Simulation summary

SiTe (Cmc2<sub>1</sub>), (010) biaxial strain, ε = -3% by MN12-SX -> calculated VBM–CBM gap 1.06 eV; vs experimental value: unstrained SiTe (amorphous): optical gap 1.24 eV (mobility edge to mobility edge transition, pump-probe reflectivity)
CsRbH<sub>2</sub>I<sub>4</sub> (I422) by WC -> c<sub>13</sub> 5.77 GPa, c<sub>33</sub> 11.44 GPa, c<sub>44</sub> 4.37 GPa, ν (Hill average) 0.277, isotropic aggregate V<sub>P</sub> 2.016 km/s, polycrystalline shear wave velocity 1.119 km/s
Cs<sub>3</sub>AuCl<sub>2</sub> (I4/mmm) by r²SCAN+rVV10 -> enthalpy of formation -1.61 eV/atom
GeC (Ama2) by DFT (r2SCAN) -> DOS near E<sub>F</sub> (about ±0.4 eV) 0.213 states/eV per atom, frequency of the highest optical mode at Γ in the computed cell 1377 cm-1
V<sub>4</sub>FeMo<sub>3</sub> (Fmmm) by DFT (PBEsol) -> bulk modulus B<sub>0</sub> 243 GPa
stannite Ag<sub>2</sub>ZnSnS<sub>4</sub> by PET-OMAD-S (machine-learned potential) -> lowest optical-branch frequency at the BZ center (negative for an imaginary mode) 50.43 cm-1
YTeF (C2/m) by DFT (r2SCAN) (remark: doubtful) -> static k value 24.1
Hf2TaW2N5 (P3m1), on the lattice of Ti2TaW2N5 by DFT (PBEsol) -> phonon-limited in-plane resistivity ρ<sub>ab</sub> at 300 K 18.97 uOhm cm, e-ph resistivity at 300 K (I ∥ c) 90.86 uOhm cm, dimensionless electron–phonon coupling λ<sub>el</sub>-ph 0.245, mean free path l<sub>e</sub> of conduction electrons at 300 K 9.888 nm
Li2SnGeSe3S (Cm) by DFT (PBEsol) (remark: doubtful) -> direction-averaged hole mass m<sub>h</sub> (harmonic mean) 0.600 m₀
Nb<sub>5</sub>Mo<sub>3</sub> (P4/mmm), (100) biaxial strain, ε = +2% by DFT (r2SCAN) (remark: without LO-TO splitting) -> highest phonon wavenumber at q = 0 (without LO–TO splitting) 239 cm-1
face-centered cubic Pd, uniaxial [111] strain of -1.6% by MACE-MPA-0 (machine-learned potential) -> E(ε) − E(0) 2.415 meV per atom, uniaxial normal stress (compression negative) -3.123 GPa
SrMg2Se3 (Immm) by DFT (PBEsol) -> m<sub>e</sub>* 0.15 m₀
AuAgSn (F-43m) by DFT-LDA -> DOS near E<sub>F</sub> (about ±0.2 eV) 0.360 states/eV per atom, ⟨v<sub>F</sub>⟩ 11.39 10⁵ m/s, G<sub>Hill</sub> 5.75 GPa, Hill Young's modulus E<sub>H</sub> 16.92 GPa, c<sub>11</sub> 106.4 GPa, c<sub>12</sub> 100.1 GPa
Hf<sub>2</sub>CrIn (Cmmm) by r²SCAN+rVV10 -> DOS near E<sub>F</sub> (about ±0.4 eV) 0.618 states/eV per atom
Rb<sub>2</sub>PdF<sub>5</sub> (P4/mmm), at 2.5 GPa by PET-MAD-S 1.6 (machine-learned potential) (remark: without LO-TO splitting) -> highest phonon wavenumber at q = 0 (without LO–TO splitting) 552 cm-1
Hf<sub>2</sub>TiS<sub>6</sub> (R-3) by rVV10 -> frequency of the highest optical mode at Γ in the computed cell 328.3 cm-1
MgZnGe (F-43m) by GAM -> c<sub>44</sub> 23.24 GPa, direction-averaged Drude plasma frequency 5.155 eV, direction-averaged ρλ 17.32 10⁻¹⁶ Ω m², ν (Hill average) 0.310, isotropic aggregate V<sub>P</sub> 3.868 km/s, polycrystalline shear wave velocity 2.029 km/s
Cs<sub>4</sub>Mg<sub>2</sub>Pb<sub>2</sub>As<sub>3</sub>P (Fmm2), keeping the Cs<sub>4</sub>Mg<sub>2</sub>Cd<sub>2</sub>As<sub>3</sub>P lattice by DFT (r2SCAN) -> lowest optical-branch frequency at the BZ center (negative for an imaginary mode) -110.8 cm-1
cubic SrTiO<sub>3</sub> (Pm-3m), +1.12% shear, axes [110] and [001] by SCAN+rVV10 -> calculated VBM–CBM gap 2.26 eV; vs experimental value: unstrained SrTiO3 (perovskite, Pm-3m): band gap 3.25 eV (indirect)
ZnAlAsTe (R3m) by OFR2 -> m<sub>e</sub>* 0.12 m₀
LaYO<sub>3</sub> (C2/m) by hybrid DFT (HSE06) -> atomic volume 15.0 Å^3/atom
GaCl (C2/m), +1.2% shear, axes [100] and [010] by optPBE-vdW (remark: without LO-TO splitting) -> highest phonon wavenumber at q = 0 (without LO–TO splitting) 298 cm-1
Ba2Tl2O5 (Ima2), -1.2% biaxial strain in the (001) plane by hybrid DFT (HSE06) -> atomic volume 17.9 Å^3/atom; vs experimental value: unstrained Ba2Tl2O5 (Pnma): volume 18.17 Å³/atom (diffraction)
SnPbS<sub>4</sub> (P3m1), periodic 2/2 multilayer by r²SCAN+rVV10 -> calculated VBM–CBM gap 0.69 eV